Computed values

LDA gives CdPbTe2 (#187) (remark: doubtful: it includes the strain energy of another functional's geometry) an E_form of -0.06 eV per atom. PET-OMat-S (machine-learned potential) predicts that VBC (P-6m2) (remark: without LO-TO splitting) has an ω_max(Γ) of 1029 1/cm. r2SCAN+D3(BJ) predicts that silicon diselenide (SiSe2) (#164) has a V/N of 21.5 Å^3/atom. In experiments on SiSe2 (Ibam), the volume is 28.25 Å³/atom (diffraction). PBE gives B4GeZn (#47) (at a pressure of 6 GPa) a density of states within about 0.2 eV of the Fermi energy of 0.191 states/eV per atom. PBEsol predicts that a two-dimensional crystal of HfSe2Te2V (lattice fixed to that of HfTaSe2Te2) (remark: doubtful) has a workfunction of 5.13 eV. PBE gives TaSi2 (I4/mmm) (on the lattice of WSi2) (remark: doubtful: differences from other cells or methods may come from unequal k-meshes, smearings or other settings) a lowest q = 0 optical phonon frequency ν_opt (minus sign if imaginary) of 294.4 1/cm. rigid-ion Morse (force field) gives Ba2O6TiZr (#123) (+3% biaxial strain parallel to (100), zero out-of-plane strain) an E_strain of 29.02 meV atom⁻¹ and a direction-averaged in-plane stress σip (positive for tension) of 10.43 GPa. PBE predicts that H4ScZr (#166) has a V/N of 9.1 Å^3/atom. PBEsol gives digallium pentatelluride (Ga2Te5) (#87) a calculated bandgap of 0.71 eV. In the lab, Ga2Te5 (I4/m) shows a smallest direct gap of 1.36 eV (film, optical absorption corrected for scattering). SevenNet-0 (machine-learned potential) predicts that Ge2O5Sc2 (#164) (remark: doubtful: it includes the strain energy of another functional's geometry) has an E_form of -2.10 eV per atom. PBEsol0 predicts that In3N4Sc (#156) (lattice fixed to that of In3AlN4) has a calculated minimum direct band gap of 2.365 eV. r2SCAN predicts that a two-dimensional crystal of aluminum monosulfide (AlS) (lattice fixed to that of GaS) (remark: without LO-TO splitting) has an ω_max(Γ) of 498 1/cm. PET-MAD-S 1.6 (machine-learned potential) predicts that CHf2N (#166) (+2% (11-20) biaxial strain) has a V/N of 12.5 Å^3/atom. PBEsol gives AuCuO2 (#166) (at a pressure of 8 GPa) (remark: doubtful) a V/N of 11.2 Å^3/atom. revPBE gives Ga3AsSb2 (P3m1) an E_form of -0.23 eV per atom. WC predicts that niobium dioxide (NbO2) (#141) has a density of states within about 0.2 eV of the Fermi energy of 0.243 states/eV per atom. PW91 predicts that CrNi3 (#139) (at a pressure of 6 GPa) has a calculated bandgap of 0.00 eV. LDA gives rhombohedral Sb (R-3m) (+2% biaxial strain in the (0001) plane) a lowest q = 0 optical phonon frequency ν_opt (minus sign if imaginary) of 83.23 1/cm. PBE gives GePt6Si2 (#189) (+2% (0001) biaxial strain) a V/N of 15.4 Å^3/atom. rigid-ion Morse (force field) gives Ba4CaO15Zr5 (#65) (ε_[001] = -2%, uniaxial) a V/N of 14.4 Å^3/atom. PET-OMat-S (machine-learned potential) gives Al4AsNP2 (#160) a G_VRH of 38.82 GPa, a VRH Young's modulus of 101.2 GPa, a c11 of 130.3 GPa, a c12 of 66.22 GPa, a c13 of 47.87 GPa and a c33 of 194.0 GPa. PBE predicts that AgCl2Li (#123) (remark: without LO-TO splitting) has an ω_max(Γ) of 193 1/cm. revPBE predicts that Mn2Ti2VZn3 (#38) (+3% biaxial strain parallel to (001), zero out-of-plane strain) (remark: doubtful) has a net spin moment of 0.52 Bohr magnetons per atom. WC predicts that hexagonal close-packed tin (at a pressure of 4.5 GPa) has a density of states within about 0.2 eV of the Fermi energy of 0.472 states/eV per atom. PBE predicts that rock-salt AgCl (Fm-3m) (-3% biaxial strain in the (110) plane) has a crystal density of 5.481 g/cm^3, an average nearest-neighbour interatomic distance of 2.719 Å, a shortest Ag–neighbor distance in the first coordination shell of 2.719 Å, a first-shell Ag bond distance (max.) of 2.830 Å and a (110) out-of-plane strain of 4.795 %. In experiments on unstrained AgCl (cerargyrite, NaCl type, Fm-3m), the density is 5.5 g/cm³. PBE gives FeCoAgPb (F-43m) (on the lattice of FeCoCuPb) a net spin moment of 1.00 Bohr magnetons per atom. CHGNet 0.3.0 (machine-learned potential) predicts that AlLa2MnO6 (#123) has a lowest q = 0 optical phonon frequency ν_opt (minus sign if imaginary) of -90.20 1/cm. LDA predicts that Bi2GeMnTe5 (#156) has a net spin moment of 0.55 Bohr magnetons per atom. Stillinger-Weber (force field) predicts that Cd3HgZnTe5 (Cm) has a lowest q = 0 optical phonon frequency ν_opt (minus sign if imaginary) of 40.28 1/cm. HSE06@PBE predicts that wurtzite cadmium sulfide (ε_[11-20] = -1%, uniaxial) has a calculated minimum direct band gap of 2.097 eV. Measurements on unstrained CdS (wurtzite, P63mc) find a band gap of 2.5 eV (bulk). r2SCAN+SOC predicts that AuTl3 (Pm-3n) (remark: doubtful) has a density of states within about 0.2 eV of the Fermi energy of 0.376 states/eV per atom. PBE gives SbAlAs2 (P3m1) a B0 of 42 GPa.